According to DD-r2SCANH, tetragonal KDySe4 in P4/nbm (remark: 4f levels left out) has a calculated band gap of 1.53 eV.

According to r2SCAN meta-GGA, orthorhombic Sc2Ir3Ga9 in Cmcm has a density of 9.68 g/cm³, an energy above competing phases of -41 meV/atom, a cohesive energy of 4.59 eV/atom and a states at Fermi level of 0.27 per eV per atom.

At the r2SCAN meta-GGA level, NaBa3PdO6 in R-3c shows a magnetic moment of 0.09 μB per atom.

According to r2SCAN+rVV10, Bi2O2Se in I4/mmm has a formation energy of -1.11 eV per atom. Measurements on it find a formation enthalpy of -438 kJ/mol (give or take 0.035, at 298 K, from decomposition pressures).